DFT results

chalcopyrite CuFeSe$_2$ was studied in r²SCAN, where its maximum local magnetic moment equals 3.43 μ_B, its net magnetization equals 0.00 T and its magnetic energy difference ΔE = E$_{other}$ − E$_{FM}$ (lowest-energy other order) equals -344 meV per magnetic atom.

Within r²SCAN, Cs1 Ir3 Te8 (space group P$\bar{1}$, #2) is found to have a K$_0$ of 27 GPa.

Within r2SCAN+U, La3 Ni2 O7 (space group P2$_1$/m, #11) is found to have a maximum local magnetic moment of 1.52 μ_B, a net magnetization of 0.00 T and a magnetic energy difference ΔE = E$_{other}$ − E$_{FM}$ (lowest-energy other order) of -11.4 meV per magnetic atom. Experimentally, La3 Ni2 O7 (Cmcm) has an ordered moment of 0.66 μB (powder, for Ni, 4 K, muon spin rotation).

Al4 La1 Sb5 (space group P3m1, #156) was studied in r²SCAN, where its formation energy equals -0.49 eV per atom.